Calculated properties

Q: What does DFT (r2SCAN) give for Cu7S4 in P1?
A: The mean atomic volume is 15.6 Å3/atom.
As measured, Cu7S4 (Pnma) has a volume of 15.48 Å³/atom (diffraction).

Q: What does DFT (r2SCAN) give for LiAu in No. 225?
A: The mean atomic volume is 18.0 Å3/atom.

Task: estimate the DFT (r2SCAN) result for RbNi14Cu7Zn5Te2 in No. 99.
Answer: mean atomic volume 13.4 Å3/atom

Task: estimate the DFT (r2SCAN) result for KYPt4 in No. 166.
Answer: mean atomic volume 19.3 Å3/atom